NbV₄In intermetallic (space group F4̄3m), neutral vanadium-on-In antisite defect, 24-atom supercell | GGA-PBEsol | D(E) averaged from about 0.4 eV below to about 0.4 eV above EF: 1.161 states/eV per atom
VNi₆In intermetallic (space group P4/mmm), neutral In monovacancy, 32-atom supercell | HSE12s | D(E) averaged from about 0.4 eV below to about 0.4 eV above EF: 0.501 states/eV per atom
titanium vanadium carbide (Ti₅V₂C₃) (space group R3̄m), O atom occupying a C lattice site (site 1 of 2), 1 in every 12 substituted | GGA-PBEsol (remark: doubtful: the cells may differ in a second way, such as a distortion that only some of them made, so their differences needn't come from the stated change) | D(E) averaged from about 0.4 eV below to about 0.4 eV above EF: 0.817 states/eV per atom
Ca₄GeP (space group P4/mmm), Sc atom occupying a Ca lattice site, 1 in every 16 substituted | GGA-PBEsol | D(E) averaged from about 0.4 eV below to about 0.4 eV above EF: 0.467 states/eV per atom
Ca₂Pt₃PdZn₄ intermetallic (space group C222), Al atom occupying a Zn lattice site (site 2 of 3), 1 in every 12 substituted | r2SCAN+SOC | D(E) averaged from about 0.4 eV below to about 0.4 eV above EF: 0.299 states/eV per atom
yttrium hafnium phosphide (Y₂HfP₃) (space group C2/m) | r2SCAN meta-GGA | D(E) averaged from about 0.4 eV below to about 0.4 eV above EF: 0.244 states/eV per atom
A15 Ta₃Au, Zn atom occupying an Au lattice site, 1 in every 8 substituted | HISS | D(E) averaged from about 0.4 eV below to about 0.4 eV above EF: 0.729 states/eV per atom
chromium rhodium arsenide (CrRhAs) (space group P31m) | r2SCAN meta-GGA (remark: not the ground state) | D(E) averaged from about 0.4 eV below to about 0.4 eV above EF: 0.517 states/eV per atom | spin polarization near the Fermi level: 42.38 % | largest single-site spin moment (m_max): 3.624 Bohr magnetons; vs experimental value: CrRhAs (P-62m): ordered moment 2.21 μB (for Cr, 3.5 K, neutron powder diffraction)